Simulation summary

We ran OFR2 on tetragonal Cu$_3$BiO$_4$ [I$\bar{4}$2m] and found that its density of states within about 0.2 eV of the Fermi level is 0.583 states/eV per atom, its spin polarisation near the Fermi level is -44.31 % and its largest spin moment on one atom is 0.272 μB.

When trigonal Ti$_3$V$_3$C$_4$ [P3m1] is calculated with optPBE-vdW, the density of states within about 0.2 eV of the Fermi level is 0.531 states/eV per atom, the spin polarisation near the Fermi level is -2.43 % and the largest spin moment on one atom is 0.594 μB.

We ran PBEsol on NiZn2Cu4 [R3m] (on the lattice of NiAg2Cu4) and found that its density of states within about 0.2 eV of the Fermi level is 0.473 states/eV per atom.

When UCu2Si2 [P4/nmm] is calculated with OFR2, the density of states within about 0.2 eV of the Fermi level is 0.814 states/eV per atom, the spin polarisation near the Fermi level is 59.47 % and the largest spin moment on one atom is 2.082 μB. Experimentally, UCu2Si2 (I4/mmm) has an ordered moment of 2 μB (for U, neutron powder diffraction).

We ran HSE06 on CaAu5Si2 [Immm] and found that its density of states within about 0.2 eV of the Fermi level is 0.256 states/eV per atom.

We ran r2SCAN+SOC on tetragonal ScAg$_5$As [P4/mmm] (+2% biaxial strain in the (001) plane) and found that its density of states within about 0.2 eV of the Fermi level is 0.469 states/eV per atom, its energy relative to the unstrained cell is 3.680 meV/atom and its mean in-plane stress, positive in tension is 1.292 GPa.

When cubic PuBi [Fm$\bar{3}$m] is calculated with LDA (VWN), the density of states within about 0.2 eV of the Fermi level is 5.168 states/eV per atom, the mean Fermi velocity is 0.616 10⁵ m/s, the spin polarisation near the Fermi level is 95.69 % and the largest spin moment on one atom is 4.900 μB. In experiments on PuBi (Fm-3m), the ordered moment is 0.5 μB (for Pu).

When cubic Rh$_7$Ag [Fm$\bar{3}$m] (-2.4% biaxial strain in the (001) plane) is calculated with optB86b-vdW, the density of states within about 0.2 eV of the Fermi level is 1.545 states/eV per atom.

We ran HSE12 on MgGaB4 [P6/mmm] and found that its density of states within about 0.2 eV of the Fermi level is 0.092 states/eV per atom.

We ran revTPSS on MoSi [P213] and found that its density of states within about 0.2 eV of the Fermi level is 0.666 states/eV per atom.

When HfPd4Al3 [R-3m] is calculated with MS-B86bl, the density of states within about 0.2 eV of the Fermi level is 0.458 states/eV per atom.

When tetragonal Mg$_4$AgAl$_3$ [P4/mmm] is calculated with optB86b-vdW, the density of states within about 0.2 eV of the Fermi level is 0.374 states/eV per atom.

When tetragonal Ni$_2$B [I4/mcm] (+0.5% uniaxial strain along [001]) is calculated with HSE06, the density of states within about 0.2 eV of the Fermi level is 0.363 states/eV per atom.

When tetragonal InGaSb$_2$ [P4/mmm] (+3% uniaxial strain along [110], other dimensions held) is calculated with PBEsol, the density of states within about 0.2 eV of the Fermi level is 0.592 states/eV per atom, the mean Fermi velocity is 8.534 10⁵ m/s, the energy relative to the unstrained cell is 7.666 meV/atom and the uniaxial stress, positive in tension is 2.969 GPa.

We ran LDA on PdInSn4 [P4/mmm] and found that its density of states within about 0.2 eV of the Fermi level is 0.415 states/eV per atom, its elastic constant C11 is 84.51 GPa, its elastic constant C12 is 66.31 GPa, its elastic constant C13 is 58.48 GPa, its elastic constant C33 is 81.27 GPa and its elastic constant C44 is -10.16 GPa.

We ran HSE06 on tetragonal SrMgAg$_5$ [I$\bar{4}$m2] (-0.5% biaxial strain in the (001) plane) and found that its density of states within about 0.2 eV of the Fermi level is 0.370 states/eV per atom, its energy relative to the unstrained cell is 0.423 meV/atom and its mean in-plane stress, positive in tension is -0.550 GPa.

When cubic Pt$_7$Pd [Fm$\bar{3}$m] is calculated with OFR2, the density of states within about 0.2 eV of the Fermi level is 1.851 states/eV per atom.

We ran r2SCAN on tetragonal Mn$_2$CrSi [I4/mmm] (remark: doubtful: it relaxed to a cell whose proportions differ from the given one's by over 8%) and found that its density of states within about 0.2 eV of the Fermi level is 0.480 states/eV per atom, its spin polarisation near the Fermi level is 8.41 %, its largest spin moment on one atom is 2.803 μB and its orbital moment of the most magnetic element is 0.010 μB.

We ran PBEsol on rhombohedral Pd$_3$Pt$_2$Fe$_3$ [R$\bar{3}$m] (remark: not the ground state) and found that its density of states within about 0.2 eV of the Fermi level is 0.807 states/eV per atom, its spin polarisation near the Fermi level is -43.61 % and its largest spin moment on one atom is 3.053 μB.

We ran GAM on trigonal HfV$_3$Al$_2$C$_2$ [P3m1] and found that its density of states within about 0.2 eV of the Fermi level is 0.513 states/eV per atom.

When NbPt [P2/m] (on the lattice of NbRh) is calculated with SCAN, the density of states within about 0.2 eV of the Fermi level is 0.519 states/eV per atom.

We ran mBEEF on tetragonal RuFe$_2$ZnC [P4/mmm] (+2.4% uniaxial strain along [001]) and found that its density of states within about 0.2 eV of the Fermi level is 0.597 states/eV per atom, its spin polarisation near the Fermi level is -57.34 %, its largest spin moment on one atom is 2.324 μB, its energy relative to the unstrained cell is 7.734 meV/atom and its uniaxial stress, positive in tension is 8.944 GPa.

We ran PBEsol+SOC on tetragonal YScSb [P4/nmm] and found that its density of states within about 0.2 eV of the Fermi level is 0.890 states/eV per atom.

We ran HSE06 on tetragonal Cd$_2$SnS$_2$Te [I4/mmm] and found that its density of states within about 0.2 eV of the Fermi level is 0.072 states/eV per atom.

When trigonal RuCu$_3$Al$_6$ [P3m1] (+1.2% shear strain between [1-100] and [0001]) is calculated with LDA, the density of states within about 0.2 eV of the Fermi level is 0.205 states/eV per atom.

We ran PBEsol on V3Co2 [P4/mmm] (on the lattice of V3Ru2) and found that its density of states within about 0.2 eV of the Fermi level is 1.152 states/eV per atom, its spin polarisation near the Fermi level is 54.54 % and its largest spin moment on one atom is 1.397 μB.

When Co2Pd2Ni3 [Cm] is calculated with PBEsol, the density of states within about 0.2 eV of the Fermi level is 1.130 states/eV per atom, the spin polarisation near the Fermi level is -75.73 % and the largest spin moment on one atom is 1.887 μB.

When hexagonal TiSe$_2$ [P6$_3$mc] (-3% biaxial strain in the (0001) plane, other dimensions held) is calculated with rev-vdW-DF2, the density of states within about 0.2 eV of the Fermi level is 0.359 states/eV per atom, the energy relative to the unstrained cell is 17.32 meV/atom and the mean in-plane stress, positive in tension is -4.437 GPa.

We ran PBEsol on CmO2 [Fm-3m] (-1% biaxial strain in the (111) plane) (remark: doubtful) and found that its density of states within about 0.2 eV of the Fermi level is 0.686 states/eV per atom, its mean Fermi velocity is 1.904 10⁵ m/s and its spin polarisation near the Fermi level is 100 %.

We ran rSCAN on Ru2RhNi2Ga5 [R-3m] (+1% uniaxial strain along [0001], other dimensions held) and found that its density of states within about 0.2 eV of the Fermi level is 0.393 states/eV per atom.

We ran HLE17 on trigonal In$_2$NAs [P3m1] and found that its density of states within about 0.2 eV of the Fermi level is 0.256 states/eV per atom.

When As2Te5 [C2/m] (+2% biaxial strain in the (100) plane, other dimensions held) is calculated with HSE06+D3(BJ), the density of states within about 0.2 eV of the Fermi level is 0.063 states/eV per atom.